Calculated properties

| Crystal | Space group | Case | Method | Remark | Result | measured |
|---|---|---|---|---|---|---|
| AlInN2 | P3m1, No. 156 | - | DFT (LDA) | - | cell volume per atom 12.6 Å³ per atom | - |
| MoTaTe4 | P-6m2, No. 187 | -2.4% (0001) biaxial strain | rev-vdW-DF2 | - | mean density of states in a window of roughly ±0.2 eV centred on EF 0.669 states/eV per atom; half-trace of the in-plane stress tensor (compression negative) -3.637 GPa | - |
| Ni2RhFe | Pmm2, No. 25 | lattice fixed to that of FeCoNi2 | DFT-PBE | - | avg. NN distance rNN 2.464 Å; mean distance d_avg of the 12 nearest atoms from the Rh site 2.533 Å | - |
| K2ClBr | R-3m, No. 166 | - | PET-OMat-S (machine-learned potential) | without LO-TO splitting | maximum zone-center phonon frequency (no LO-TO splitting) 139 1/cm | - |
| Zr2HfCN2 | C2/m, No. 12 | - | DFT-PBE | - | mean density of states in a window of roughly ±0.4 eV centred on EF 0.273 states/eV per atom | - |
| KLaPbNbO6 | F-43m | at 2.5 GPa | DFT-PBEsol | - | lattice parameter a 8.333 Å; avg. NN distance rNN 2.177 Å; mean distance d_avg of the 6 nearest atoms from the Pb site 2.216 Å | - |
| In2GaP2Bi | P3m1, No. 156 | -1.5% (0001) biaxial strain | DFT (LDA) | - | cell volume per atom 26.0 Å³ per atom | - |
| BiNaSSe | R3m, No. 160 | - | DFT-PBE | - | cell volume per atom 26.0 Å³ per atom | - |
| GdMg8Li4 | C2/m, No. 12 | - | PBE+U | - | lattice parameter a 11.58 Å; b-axis lattice constant 10.13 Å; lattice constant c 5.770 Å; conventional-cell β 118.7 degrees | - |
| CdSnO3 | Pnma | - | r²SCAN+D3(BJ) | - | computed lowest direct bandgap 1.497 eV | optical gap 3.0 eV (at an unstated temperature) |
| CrLaGe3 | P6_3/mmc, No. 194 | -3% (0001) biaxial strain | DFT-PBEsol | - | ε⊥ (normal to the (0001) plane) 1.684 % | - |
| MgZnO2 | P-4m2 | -1.6% biaxial strain in the (110) plane | rigid-ion Morse (force field) | - | strain energy per atom 1.459 meV/atom; half-trace of the in-plane stress tensor (compression negative) -1.282 GPa | - |
| SnZn2GeO6 | R3, No. 146 | +0.75% (0001) biaxial strain | MACE-MPA-0 (machine-learned potential) | - | strain energy per atom 1.392 meV/atom; half-trace of the in-plane stress tensor (compression negative) 2.659 GPa | - |
| RhFeSc | Imma, No. 74 | +3% (001) biaxial strain | DFT-PBE | - | lattice parameter a 4.967 Å; b-axis lattice constant 5.548 Å; lattice constant c 6.924 Å; crystal density 7.091 g/cc; avg. NN distance rNN 2.625 Å; shortest Fe–neighbor distance in the first coordination shell 2.484 Å | - |
| HfTiO4 | P-4m2 | - | MACE-MPA-0 (machine-learned potential) | - | cell volume per atom 10.7 Å³ per atom | - |
| B2NSb | C2/m, No. 12 | - | r²SCAN+rVV10 | - | formation energy from the elements 0.07 eV/atom | - |
| Cu3Sr2O4Br2 | I4/mmm, No. 139 | - | DFT-PBE | - | computed bandgap 0.00 eV | - |
| CGeSi14 | P-42m, No. 111 | - | PET-OMAD-S (machine-learned potential) | - | elastic stiffness constant C44 67.03 GPa; isotropic Poisson ratio (VRH) 0.257; estimated Vickers hardness (empirical correlation) 8.453 GPa; speed of sound (longitudinal, polycrystalline) 8.019 km s⁻¹; aggregate shear-wave velocity VS 4.589 km s⁻¹; θD^el 572.3 K | - |
| Al2Ga4P5As | Pmm2, No. 25 | -1.5% strain along the [010] axis, no transverse cell relaxation | DFT-PBEsol | - | computed lowest direct bandgap 1.314 eV | - |
| Ni5Co3Si8 | Pm, No. 6 | +2% strain along the [001] axis, no transverse cell relaxation | LAK | - | mean density of states in a window of roughly ±0.4 eV centred on EF 0.311 states/eV per atom | - |
| AlBaSiH | P3m1, No. 156 | +0.5% (0001) biaxial strain | revPBE | - | cell volume per atom 21.9 Å³ per atom | - |
| CdI2-type SiS2 | P-3m1, No. 164 | - | PET-OMAD-S (machine-learned potential) | doubtful: it includes the strain energy of another functional's geometry | formation energy from the elements -0.66 eV/atom | SiS2 (Ibam): formation enthalpy -250 kJ/mol (298 K, thermochemical tables) |
| La2O3 | Ia-3, No. 206 | lattice fixed to that of Gd2O3 | DFT-r2SCAN | - | directionally averaged hole effective mass (harmonic mean) 1.442 m₀ | - |
| Sn2Cs2Cl3Br3 | P4mm, No. 99 | - | DFT-PBE | - | cell volume per atom 38.3 Å³ per atom | - |
| PdIrMn6 | P-6m2, No. 187 | - | DFT-PBE | - | mean density of states in a window of roughly ±0.2 eV centred on EF 0.768 states/eV per atom | - |
| Fe4TiY | F-43m, No. 216 | - | DFT (LDA) | doubtful | magnetic moment 0.89 μB per atom | - |
| ZrSnTe3 | R3m, No. 160 | - | SevenNet-l3i5 (machine-learned potential) | - | cell volume per atom 37.5 Å³ per atom | - |
| CdSrS2O8 | Amm2, No. 38 | - | DFT-PBEsol | - | crystal density 4.084 g/cc; avg. NN distance rNN 1.638 Å; lattice parameter a 7.140 Å; b-axis lattice constant 7.048 Å; lattice constant c 6.337 Å; mean distance d_avg of the 8 nearest atoms from the Sr site 2.514 Å | - |
| HfSiO4 | P-6m2 | - | LAK | - | effective mass of electrons 0.64 m₀ | - |
| Cd2Li2NP | R3m, No. 160 | - | DFT (LDA) | - | mean density of states in a window of roughly ±0.2 eV centred on EF 0.060 states/eV per atom | - |
| Ge2HfTiO6 | Amm2, No. 38 | - | LDA+U | - | cell volume per atom 12.6 Å³ per atom | - |
| AgEuHfWO6 | F-43m | - | SevenNet-0 (machine-learned potential) | - | cell volume per atom 13.4 Å³ per atom | - |